DFT results

Eu₂Co₁₇ in R3̄m, rhombohedral; r2SCAN; calculated band gap 0.00 eV
4Hb-tantalum disulfide; r2SCAN+rVV10; calculated band gap 0.00 eV
CuNbSe₂ in Pnnm, orthorhombic; HSE06; calculated band gap 0.23 eV
Ba₃Fe₂TiO₉ in P6₃mc, hexagonal; HSE06; calculated band gap 2.17 eV
LiAlGe₂Se₄ in P2₁/c, monoclinic; HSE06; calculated band gap 2.33 eV
Re₂FeNi₁₂Ir₈B₆ in Fm3̄m, cubic; r2SCAN; calculated band gap 0.00 eV
Pt5Si3 in Pbam; r2SCAN; calculated band gap 0.00 eV
Tb₄Y₁₂As₁₅Te in Im3̄m, cubic; r2SCAN+rVV10 (remark: 4f levels left out); calculated band gap 0.00 eV
CaY₂HfSe₆ in C2/m, monoclinic; G0W0 with spin-orbit coupling; calculated band gap 2.71 eV
Lu₂Sn₂S₅ in P3̄m1, trigonal; HSE06+D3; calculated band gap 0.89 eV
Ba6Sr4V6O25 in P3; r2SCAN; calculated band gap 2.65 eV
PbGa₈Ti₇O₂₈ in P1, triclinic; DD-r2SCANH with spin-orbit coupling; calculated band gap 5.26 eV
TeSeO4 in Ima2; HSE06; calculated band gap 4.19 eV
tetragonal bismuth oxyiodide in P4/nmm, tetragonal; an optimally tuned hybrid with spin-orbit coupling; calculated band gap 2.32 eV [measured: band gap = 1.7 eV (powder, diffuse-reflectance absorption edge)]
RaBaCuScO3Te in P4/nmm; HSE06; calculated band gap 2.08 eV
MnRuTe₄ in P2/m, monoclinic; r2SCAN; calculated band gap 0.00 eV
Gd8Lu4Al17Si3O45N3 in P1; HSE06; calculated band gap 4.25 eV
Zn3(OH)2S2 in Fdd2; r2SCAN+rVV10; calculated band gap 1.89 eV
NaSr₂Zr₄Zn₁₂ in R3m, rhombohedral; r2SCAN+rVV10; calculated band gap 0.00 eV
La₂Y₈HgN₁₀ in I4/mmm, tetragonal; r2SCAN; calculated band gap 0.00 eV
CsLi₃MgTe₃ in Cmme, orthorhombic; HSE06; calculated band gap 2.96 eV
NbGaSb in P4/nmm, tetragonal; HSE06; calculated band gap 0.00 eV
RbHfAsSe in P4/nmm, tetragonal; HSE06; calculated band gap 0.25 eV
In(SeO4)(OH) in P21/c; HSE06+D3; calculated band gap 4.55 eV